Simulation summary

* wurtzite AlN (P63mc), -1% biaxial strain in the (0001) plane: LDA volume per atom 10.0 A^3/atom; vs experiment: unstrained AlN (P63mc): volume = 10.43 Å³/atom (diffraction)